Simulation summary

## scheelite LuVO$_4$, -1% biaxial strain in the (110) plane
r2SCAN results
lowest zone-center optical phonon frequency (negative if imaginary): 114.3 cm-1
relative permittivity ε$_r$ (electronic contribution, averaged over directions): 4.888
direction-averaged n(0): 2.211

## Cs$_3$TaO$_2$S$_2$ [No. 44], at 1 GPa
PBEsol results
lowest zone-center optical phonon frequency (negative if imaginary): -76.61 cm-1
relative permittivity ε$_r$ (electronic contribution, averaged over directions): 3.351
direction-averaged n(0): 1.831

## In2GaAlSb3As [P1], -1% biaxial strain in the (001) plane
r2SCAN results
largest Al–ligand distance in the first coordination shell: 2.674 angstrom
relative change in the (001) interplanar spacing: 0.983 %

## ZrNiGeSi [No. 31]
AM05 results
ΔE$_f$: -0.63 eV per atom

## BaMnRhP2 [I-4m2]
r2SCAN results
lowest zone-center optical phonon frequency (negative if imaginary): 84.67 cm-1

## ZrVBr$_6$ [No. 162], at 3 GPa
LDA+U results
largest local magnetic moment (spin contribution): 2.495 μ_B

## Sc$_2$HfVO [No. 123]
AM05 results
remark: not the ground state
density of electronic states g(E) within roughly 0.2 eV on either side of the Fermi level: 0.940 states/eV per atom
spin polarization near the Fermi level: -23.69 %
largest local magnetic moment (spin contribution): 1.028 μ_B

## NaLiTa$_2$S$_4$ [No. 164]
HSE06 results
remark: doubtful: it includes the strain energy of another functional's geometry
ΔE$_f$: -1.37 eV per atom

## Li$_2$KInCl$_6$ [No. 148]
PBEsol results
remark: doubtful
orientationally averaged effective hole mass (harmonic average): 1.579 mₑ

## BaMgAu$_2$Zn$_2$ [No. 164]
r2SCAN results
ab-plane electron-phonon resistivity at 300 K: 13.46 μΩ-cm
dimensionless electron–phonon coupling λ$_{el}$-ph: 0.487
electron MFP at 300 K: 7.729 nm

## Hf$_4$RhZn [No. 123]
r2SCAN results
cell length a: 3.251 angstrom
cell parameter along the c axis: 10.82 angstrom
mass density: 12.82 g/cm³
mean nearest-neighbour distance: 2.856 angstrom
shortest Hf–neighbor distance in the first coordination shell: 2.823 angstrom
largest Hf–ligand distance in the first coordination shell: 3.659 angstrom

## Hg2Pb2SSeTe2 [Cmm2]
sX-LDA results
calculated electronic band gap: 0.26 eV

## BN [No. 216], +2.4% biaxial strain in the (110) plane, other dimensions held
PET-MAD-S 1.6 (machine-learned potential) results
elastic strain energy: 20.23 meV per atom
mean biaxial stress (tension positive): 21.74 GPa

## LuCuO$_2$ [No. 194]
PET-OMAD-S (machine-learned potential) results
Voigt–Reuss–Hill shear modulus: 46.13 GPa
E$_{Hill}$: 123.4 GPa
elastic modulus C$_{11}$: 197.6 GPa
elastic modulus C$_{12}$: 34.05 GPa
elastic modulus C$_{13}$: 93.57 GPa
elastic modulus C$_{33}$: 406.7 GPa

## elpasolite Cs$_2$KCuF$_6$, -2.4% biaxial strain in the (111) plane
PBEsol results
remark: without LO-TO splitting
ω$_{max}$(Γ): 482 cm-1

## TaWSe$_2$Te$_2$ [No. 156]
LDA results
calculated electronic band gap: 0.00 eV

## BaMgAu2Ga2 [P-3m1]
LDA results
remark: doubtful: it includes the strain energy of another functional's geometry
ΔE$_f$: -0.62 eV per atom

## rock-salt GaTe [Fm-3m]
r2SCAN results
cell length a: 5.860 angstrom
mass density: 6.512 g/cm³
mean nearest-neighbour distance: 2.930 angstrom
observed: GaTe (monoclinic, C2/m): density 5.44 g/cm³

## SbB$_3$O$_6$ [No. 5]
r2SCAN results
ΔE$_f$: -2.32 eV per atom

## ZrSi$_4$C$_5$ [No. 156]
SCAN+rVV10 results
electron band mass: 0.70 mₑ

## La$_2$ZnTiO$_6$ [No. 148]
r2SCAN+D3(BJ)-ATM results
ΔE$_f$: -3.30 eV per atom

## Cu$_2$MnSiSe$_2$Te$_2$ [No. 42]
r2SCAN results
calculated electronic band gap: 0.55 eV

## EuC$_2$ [No. 139]
HSE12 results
net spin moment: 2.33 μB per atom
observed: EuC2 (C2/c): saturation moment per atom 2.233 μB (ceramic, 2.5 K, vibrating sample magnetometry up to 14 T)

## PtIrNi$_2$Si$_2$ [No. 156]
AM05 results
remark: doubtful: it relaxed to a cell whose proportions differ from the given one's by over 8%
density of electronic states g(E) within roughly 0.2 eV on either side of the Fermi level: 0.430 states/eV per atom